First-principles data

With r2SCAN, we obtain for GeO8Si2Ti (No. 71) ((100) biaxial strain, ε = +1%) a mean electron effective mass of 1.14 electron masses.

With vdW-DF2, we obtain for Li3Zn (Fm-3m) an elastic constant C44 of 16.88 GPa and a Poisson's ratio (Hill average) of 0.352.

With PBEsol, we obtain for tetragonal diplatinum silicide ((110) biaxial strain, ε = +2.4%) a density of states within about 0.2 eV of the Fermi level of 0.255 states/eV per atom, a mean Fermi velocity of 10.39 10⁵ m/s, an energy relative to the unstrained cell of 23.86 meV/atom and a mean in-plane stress, positive in tension of 9.928 GPa.

With PBE, we obtain for GeHfN2 (No. 166) (remark: doubtful) a formation energy of -0.54 eV per atom.

Calculations on tetragonal perovskite barium titanium oxide with GW (G0W0 from PBE) yield a calculated band gap of 3.30 eV. In experiments on it, the band gap is 3.2 eV.

With PBE, we obtain for AlAs2Ga3P2 (No. 8) (-0.75% strain applied along the [001] axis) a volume of 22.1 Å³ per atom.

Calculations on As2H4O8Sr (No. 2) with PBEsol (remark: doubtful) yield a hole mass (harmonic mean over directions) of 8.146 m_e.

With r2SCAN, we obtain for selenium (Se) (No. 12) a mean distance from the Se site to its 6 nearest neighbours of 2.861 Å.

Calculations on sodium iron arsenide (NaFeAs) (No. 129) (+2% axial strain along [001] at fixed cross-section) with PBE (remark: doubtful) yield a lowest optical phonon at the zone centre (negative if imaginary) of 137.3 cm⁻¹.

With LDA, we obtain for AlInO3 (No. 161) ((10-10) biaxial strain, ε = -0.5%) a volume of 9.9 Å³ per atom.

With PBEsol, we obtain for O9Ru2SnSr3 (No. 65) ((001) biaxial strain, ε = +0.75%) a net magnetic moment of 0.26 μB per atom.

With HSE03, we obtain for CaCo2O4 (No. 59) a calculated smallest direct gap of 3.807 eV.

With PBE+D3(BJ), we obtain for Au2S4W (No. 111) a lowest optical phonon at the zone centre (negative if imaginary) of 36.11 cm⁻¹.

Calculations on AgMo7 (No. 229) with SevenNet-0 (machine-learned potential) (remark: without LO-TO splitting) yield a highest zone-center phonon frequency of 195 cm⁻¹.

Calculations on O5PTa (No. 15) ((100) biaxial strain, ε = -2.4%) with PBEsol yield a volume of 12.4 Å³ per atom. In the lab, unstrained O5PTa (P21/c) shows a volume of 14.08 Å³/atom (diffraction).

Calculations on wurtzite zinc(II) sulfide with PBEsol0 yield a calculated band gap of 4.00 eV. Experimentally, it has a band gap of 3.91 eV (2H, 2 K, gap at Gamma).

With PBE, we obtain for N6Nb3Ti2V (No. 8) ((001) plane strained biaxially by -3%, remaining dimensions unchanged) a mean distance to the nearest neighbour of 2.059 Å, a shortest distance from N to its first shell of neighbours of 2.014 Å and a longest distance from N to its first shell of neighbours of 2.255 Å.

With PBEsol, we obtain for delta-AuSn (P63/mmc) (+3% biaxial strain in the (10-10) plane) a volume of 22.9 Å³ per atom. In the lab, unstrained AuSn (P63/mmc) shows a volume of 22.35 Å³/atom (diffraction).

Calculations on AsGa3O12P2 (No. 5) ((100) biaxial strain, ε = +0.8%) with r2SCAN yield a longest distance from O to its first shell of neighbours of 1.835 Å and a strain normal to the (100) plane of -0.628 %.

Calculations on zeta-niobia (+2% strain applied along the [010] axis) with CHGNet 0.3.0 (machine-learned potential) yield a volume of 13.0 Å³ per atom. In the lab, unstrained Nb2O5 (C2/c) shows a volume of 11.91 Å³/atom (diffraction).

Calculations on D022 titanium trialuminide (under 1.5 GPa) with PBEsol (remark: without LO-TO splitting) yield a highest zone-center phonon frequency of 357 cm⁻¹.

Calculations on BrIK6O2 (No. 123) with LDA yield a hole mass (harmonic mean over directions) of 1.161 m_e.

With PBEsol, we obtain for Cu5NiSn2 (No. 25) (-1.2% strain applied along the [001] axis) a volume of 13.5 Å³ per atom.

Calculations on InSc2AlN4 (P-4m2) (-0.75% biaxial strain in the (001) plane) with PBEsol yield a lowest optical phonon at the zone centre (negative if imaginary) of 98.48 cm⁻¹, a mean electronic relative permittivity of 6.474 and a long-wavelength refractive index (mean over directions) of 2.544.

Calculations on HfO4Sn (No. 65) ((100) biaxial strain, ε = +0.8%) with PBE yield a static dielectric constant of 18.7.

Calculations on 3C-SiC (F-43m) with EDIP (force field) (remark: without LO-TO splitting) yield a highest zone-center phonon frequency of 1094 cm⁻¹. Experiment gives it a highest zone-centre phonon of 797.5 cm⁻¹ (3C (zinc blende), 292 K, FTIR reflectance).

Calculations on CrMnTe2 (No. 58) ((001) biaxial strain, ε = +1.5%) with PET-OMat-S (machine-learned potential) yield a volume of 23.6 Å³ per atom.

With PBEsol, we obtain for Cl6K3P (No. 225) (remark: without LO-TO splitting) a highest zone-center phonon frequency of 289 cm⁻¹.

Calculations on Mo2S3Se (No. 156) (-2% strain applied along the [0001] axis) with GW (G0W0 from PBE) (remark: doubtful) yield a calculated smallest direct gap of 1.794 eV.

Calculations on HfO6Sr2Ti (No. 38) ((001) biaxial strain, ε = +3%) with r2SCAN yield a strain normal to the (001) plane of -2.036 %.

With SevenNet-l3i5+D3(BJ) (machine-learned potential), we obtain for ScIn3O6 (R32) (R32 order with 50% unlike pairs) a formation energy of -2.12 eV per atom.

With PET-MAD-S 1.6+D3(BJ) (machine-learned potential), we obtain for marcasite-type ruthenium diphosphide a volume of 14.3 Å³ per atom. Experiment gives it a volume of 14.42 Å³/atom (diffraction).